First-principles data

Within r2SCAN meta-GGA, ordered Hf$_{0.5}$Ti$_{0.5}$N in P4/mmm is found to have a D(E) averaged from about 0.2 eV below to about 0.2 eV above E$_F$ of 0.387 states/eV per atom and an average v$_F$ of 7.763 10⁵ m/s. CdCl2-type NiCl$_2$ was studied in rev-vdW-DF2, where its hole effective mass m$_h$* harmonically averaged over directions equals 1.251 m_e and its largest atomic spin magnetic moment equals 1.423 μ_B. In experiments on NiCl2 (R-3m), the ordered moment is 2.11 μB (for Ni). A nanosheet of HfSTe was studied in r2SCAN meta-GGA (remark: doubtful), where its valence band maximum below the vacuum level equals 5.72 eV. Within GGA-PBE, ordered SnGe$_{0.5}$Si$_{1.5}$N$_4$ in C2 (-1.6% equibiaxial strain in (001)) is found to have an elastic strain energy of 7.744 meV atom⁻¹ and a ⟨σ$_∥$⟩ (tension positive) of -6.522 GPa. Within PW91, wurtzite Si$_{0.5}$Ge$_{0.5}$ in P6$_3$mc (remark: doubtful: it includes the strain energy of another functional's geometry) is found to have a relative energy E$_{rel}$ (reference: R3 structure) of -143.0 meV atom⁻¹. ordered AlP$_{0.25}$As$_{0.5}$Sb$_{0.25}$ in P3m1 (lattice fixed to that of Ga$_4$PAs$_2$Sb) was studied in HSE06 hybrid DFT, where its calculated direct gap E$_g$,dir equals 1.167 eV. CaMg2Bi2 in P-3m1 was studied in GGA-PBE, where its hole effective mass m$_h$* harmonically averaged over directions equals 0.102 m_e. Experiment gives it a hole mass of 0.46 m_e (single crystal, density-of-states mass from room-temperature Seebeck and Hall data). VNb$_2$TaO$_{10}$ in Pm (at 1.5 GPa) was studied in r2SCAN meta-GGA, where its length of lattice vector a equals 3.808 angstrom, its b-axis lattice constant equals 3.751 angstrom, its lattice parameter c equals 12.82 angstrom, its calculated density equals 5.242 g/cc, its mean nearest-neighbour (NN) spacing equals 1.857 angstrom and its shortest Ta nearest-neighbour distance equals 1.903 angstrom.